First-principles data

triclinic indium aluminum gallium selenide (In₂AlGaSe₆) in P1 | PET-OMat-S (machine-learned potential) | modulus of rigidity (Hill average): 14.15 GPa | modulus of elasticity (Hill average): 35.03 GPa | maximum zone-centre vibrational frequency of the computational cell: 375.4 cm-1 | mixing enthalpy with respect to Cc InGaSe₃ and Cc InAlSe₃: 0.166 meV/atom | VRH Poisson's ratio: 0.238 | polycrystalline longitudinal elastic wave velocity vl: 2.973 km s⁻¹
monoclinic yttrium lutetium tungsten nitride (YLuW₂N₆) in C2/c | SevenNet-l3i5 (machine-learned potential) | modulus of rigidity (Hill average): 37.20 GPa | modulus of elasticity (Hill average): 99.35 GPa | maximum zone-centre vibrational frequency of the computational cell: 950.3 cm-1 | mixing enthalpy with respect to C2/c YWN₃ and C2/c LuWN₃: 7.142 meV/atom | VRH Poisson's ratio: 0.336 | polycrystalline longitudinal elastic wave velocity vl: 4.457 km s⁻¹
orthorhombic barium cobalt oxide (Ba₂Co₃O₅) in Immm | rigid-ion Morse (force field) (remark: doubtful: it relaxed to a cell whose proportions differ from the given one's by over 8%) | modulus of rigidity (Hill average): 46.13 GPa | modulus of elasticity (Hill average): 119.0 GPa | maximum zone-centre vibrational frequency of the computational cell: 574.1 cm-1 | VRH Poisson's ratio: 0.289 | polycrystalline longitudinal elastic wave velocity vl: 5.030 km s⁻¹ | shear sound speed (polycrystalline): 2.740 km s⁻¹
triclinic Ag₃CuS₂Se₄Si₂ in P1 | PET-OMAD-S (machine-learned potential) | modulus of rigidity (Hill average): 14.75 GPa | modulus of elasticity (Hill average): 40.71 GPa | maximum zone-centre vibrational frequency of the computational cell: 458.4 cm-1 | mixing enthalpy with respect to Cmc21 Cu₂SiSSe₂ and Cmc21 Ag₂SiSSe₂: 6.979 meV/atom | VRH Poisson's ratio: 0.380 | polycrystalline longitudinal elastic wave velocity vl: 3.798 km s⁻¹
tetragonal palladium copper phosphide (Pd₇CuP₂) in I4/mmm | PBEsol | modulus of rigidity (Hill average): 59.40 GPa | modulus of elasticity (Hill average): 161.2 GPa | second-order elastic constant C11: 257.1 GPa | second-order elastic constant C12: 163.8 GPa | second-order elastic constant C13: 145.4 GPa | second-order elastic constant C33: 269.3 GPa
rhombohedral CGe₄ in R3̄m | PET-MAD-S 1.6 (machine-learned potential) | modulus of rigidity (Hill average): 50.75 GPa | modulus of elasticity (Hill average): 127.0 GPa | second-order elastic constant C11: 148.9 GPa | second-order elastic constant C12: 44.28 GPa | second-order elastic constant C13: 47.18 GPa | second-order elastic constant C33: 197.9 GPa
tetragonal BrCl₃H₄Yb₄ in I4mm | HSE06 | modulus of rigidity (Hill average): 13.93 GPa | modulus of elasticity (Hill average): 33.02 GPa | mixing enthalpy with respect to P4/nmm YbHCl and P4/nmm YbHBr: 6.462 meV/atom | VRH Poisson's ratio: 0.186 | polycrystalline longitudinal elastic wave velocity vl: 2.354 km s⁻¹ | shear sound speed (polycrystalline): 1.462 km s⁻¹
cubic intermetallic Pt₆AlIn in Fm3̄m | SevenNet-0 (machine-learned potential) | modulus of rigidity (Hill average): 47.64 GPa | modulus of elasticity (Hill average): 133.3 GPa | second-order elastic constant C11: 266.2 GPa | second-order elastic constant C12: 197.7 GPa | second-order elastic constant C44: 59.42 GPa | maximum zone-centre vibrational frequency of the computational cell: 171.3 cm-1
Ga3Al3P2As4 in Pm | PBEsol | modulus of rigidity (Hill average): 43.85 GPa | modulus of elasticity (Hill average): 110.2 GPa | VRH Poisson's ratio: 0.257 | theoretical Vickers hardness (Hv, empirical model): 6.621 GPa
tetragonal intermetallic Mg₄FeRh₅ in P4/mmm | MACE-MPA-0 (machine-learned potential) | modulus of rigidity (Hill average): 63.30 GPa | modulus of elasticity (Hill average): 162.3 GPa | second-order elastic constant C11: 197.4 GPa | second-order elastic constant C12: 91.18 GPa | second-order elastic constant C13: 93.10 GPa | second-order elastic constant C33: 169.9 GPa
hexagonal barium calcium phosphide (BaCaP₂) in P6̄m2 | PBEsol | modulus of rigidity (Hill average): 27.43 GPa | modulus of elasticity (Hill average): 69.07 GPa | second-order elastic constant C11: 84.92 GPa | second-order elastic constant C12: 38.79 GPa | second-order elastic constant C13: 24.85 GPa | second-order elastic constant C33: 84.16 GPa
thortveitite-type Lu₂O₇Si₂ | PBEsol | modulus of rigidity (Hill average): 65.49 GPa | modulus of elasticity (Hill average): 172.0 GPa | VRH Poisson's ratio: 0.313 | polycrystalline longitudinal elastic wave velocity vl: 6.221 km s⁻¹ | shear sound speed (polycrystalline): 3.243 km s⁻¹ | θD from elastic constants: 464.8 K [lab value: Young's modulus 198 GPa (beta (type C), ceramic, 300 K, nanoindentation)]
tetragonal intermetallic Ti₃Ni₄Bi₄ in I4̄2m | SevenNet-0+D3(BJ) (machine-learned potential) | modulus of rigidity (Hill average): 30.14 GPa | modulus of elasticity (Hill average): 83.61 GPa | second-order elastic constant C11: 175.2 GPa | second-order elastic constant C12: 88.92 GPa | second-order elastic constant C13: 94.50 GPa | second-order elastic constant C33: 208.9 GPa
triclinic AgHg₂Li₃Se₈Si₂ in P1 | PET-MAD-S 1.6 (machine-learned potential) | modulus of rigidity (Hill average): 13.86 GPa | modulus of elasticity (Hill average): 37.03 GPa | maximum zone-centre vibrational frequency of the computational cell: 427.1 cm-1 | mixing enthalpy with respect to Pmn21 Li₂HgSiSe₄ and Pmn21 Ag₂HgSiSe₄: 1.275 meV/atom | VRH Poisson's ratio: 0.336 | polycrystalline longitudinal elastic wave velocity vl: 3.307 km s⁻¹
orthorhombic C₃Hf₅N₃Zr in Amm2 | MACE-MPA-0 (machine-learned potential) | modulus of rigidity (Hill average): 192.2 GPa | modulus of elasticity (Hill average): 472.6 GPa | VRH Poisson's ratio: 0.230
monoclinic Cu₂GeHgS₃Te in Cm | PET-MAD-S 1.6 (machine-learned potential) | modulus of rigidity (Hill average): 23.91 GPa | modulus of elasticity (Hill average): 63.65 GPa | VRH Poisson's ratio: 0.331 | polycrystalline longitudinal elastic wave velocity vl: 4.002 km s⁻¹ | shear sound speed (polycrystalline): 2.012 km s⁻¹ | θD from elastic constants: 240.0 K